First-principles data

With r2SCAN+D3(BJ), we obtain for CsK4H5 (C2/m) an average ε∞ of 2.669 and a directionally averaged long-wavelength refractive index of 1.634. Calculations on Mg₃Y₃PtSi₂ (P6̄2m) with GGA-PBEsol (remark: doubtful: the average over energy may be far from the value at the Fermi level itself, and can even change the other way) yield an electronic DOS in a window of about ±0.2 eV centered on the Fermi energy of 0.413 states/eV per atom. With r²SCAN, we obtain for MgHfN₂ (R3̄m) (at 2.5 GPa) a volume per atom of 11 Å³ per atom. Calculations on YNbN2 (P63/mmc) (+4.5% biaxial strain in the (0001) plane) with PET-OMAD-S (machine-learned potential) yield a minimum optical phonon frequency ω_min at the Γ point (imaginary modes negative) of 110.3 1/cm. As measured, unstrained CuAlO2 (R-3m) has an electronic permittivity of 5.1 (single crystal, in the basal plane, fit to refractive-index dispersion from interference fringes). With LDA, we obtain for delafossite CuAlO₂ (R3̄m) (+1% biaxial strain in the (10-10) plane) a minimum optical phonon frequency ω_min at the Γ point (imaginary modes negative) of 160.8 1/cm, an average ε∞ of 5.693 and a directionally averaged long-wavelength refractive index of 2.386. Calculations on Ti₃TaCN₃ (P4/mmm) with r2SCAN+SOC yield a theoretical band-gap energy of 0.0 eV. When unstrained MnPd (P4/mmm) is measured, the ordered moment is 4.4 μB (for Mn, neutron diffraction). With r²SCAN, we obtain for B2 MnPd (+2% biaxial strain in the (110) plane, other dimensions held) (remark: not the ground state) an electronic DOS in a window of about ±0.2 eV centered on the Fermi energy of 0.515 states/eV per atom, a spin polarization P close to the Fermi level of -44.17 %, a largest atomic spin magnetic moment of 4.293 μB, an E(ε) − E(0) of 9.878 meV/atom and an average in-plane normal stress (+ tensile, − compressive) of 5.165 GPa. Calculations on InVO₂ (R3̄m) with GGA-PBEsol yield an electronic DOS in a window of about ±0.2 eV centered on the Fermi energy of 0.811 states/eV per atom, an average vF of 2.060 10⁵ m/s, a spin polarization P close to the Fermi level of 83.15 % and a largest atomic spin magnetic moment of 1.354 μB. Calculations on ordered InSbTe₁.₅S₀.₅Se (Pm) with PBEsol+D3(BJ) (remark: doubtful: it includes the strain energy of another functional's geometry) yield an E_form of -0.1 eV atom⁻¹. Calculations on BaZn₂GeAl (I4mm) (on the lattice of BaZn2GeSi) with GGA-PBEsol yield a phonon-induced electrical resistivity parallel to the basal plane at 300 K of 24.07 μΩ-cm, a phonon-induced electrical resistivity in the c direction at 300 K of 23.80 μΩ-cm, a λep of 0.469 and a mean free path of electrons at 300 K of 7.093 nm. Calculations on Mn₂Co₃Al (Cmmm) with AM05 yield an electronic DOS in a window of about ±0.2 eV centered on the Fermi energy of 0.494 states/eV per atom, a spin polarization P close to the Fermi level of 85.38 % and a largest atomic spin magnetic moment of 2.699 μB. With r²SCAN, we obtain for LaYO₃ (P3̄m1) (at 7.5 GPa) a minimum optical phonon frequency ω_min at the Γ point (imaginary modes negative) of 85.26 1/cm, a directionally averaged lattice thermal conductivity κL at 300 K of 6.335 W/mK, a phonon thermal conductivity κph in the plane normal to c at 300 K of 6.284 W/mK, a κL along the c axis at 300 K of 6.439 W/mK and a direction-averaged lattice contribution to the thermal conductivity at 300 K with every element isotopically pure of 6.338 W/mK. Calculations on CsRb₃TeHI (Imm2) with GGA-PBEsol yield a theoretical smallest valence-to-conduction band gap at the same k-point of 2.111 eV. With r2SCAN+D3(BJ), we obtain for K2Na2GeO4 (C2/m) (on the lattice of K2Na2SnO4) a minimum optical phonon frequency ω_min at the Γ point (imaginary modes negative) of -243.2 1/cm. Calculations on Ag₂SnH₆ (Fm3̄m) with r²SCAN yield a volume per atom of 11 Å³ per atom. With GGA-PBEsol, we obtain for MoPt₂S₆ (C2/m) an electronic DOS in a window of about ±0.2 eV centered on the Fermi energy of 0.332 states/eV per atom, a spin polarization P close to the Fermi level of 58.75 % and a largest atomic spin magnetic moment of 1.565 μB.